Computed values

| Formula | Symmetry | Case | Theory | Bulk modulus [GPa] | lab value |
|---|---|---|---|---|---|
| W2MoO9 | Cmmm | - | PET-MAD-S 1.6 (machine-learned potential) | 167 | - |
| In3GaAlN5 | R3m | - | GFN1-xTB (tight binding) | 84 | - |
| SiGe | R-3m | - | DFT-r2SCAN | 85 | - |
| Sn$_2$LaCsS$_6$ | P4/mmm, #123 | - | PET-OMat-S (machine-learned potential) | 54 | - |
| BaSrNI | R3m | - | PET-OMAD-S (machine-learned potential) | 39 | - |
| BiGa | R-3m, #166 | - | DFT-PBE | 40 | - |
| NbP | P6$_3$/mmc, #194 | - | PET-OMAD-S (machine-learned potential) | 179 | NbP (I41md): bulk modulus 207 GPa (synchrotron XRD in a diamond anvil cell) |
| ZrTe2 | P-3m1 | at 3 GPa | DFT (LDA) | 54 | - |
| HgAg$_2$ | P6/mmm, #191 | - | DFT-PBE | 74 | - |
| MgCu3O4 | P3m1 | - | SevenNet-0 (machine-learned potential) | 116 | - |
| sphalerite-type ZnTe | - | - | DFT (LDA) | 56 | bulk modulus 50.9 GPa |
| PbNa | P4/mmm, #123 | - | DFT-PBE | 22 | - |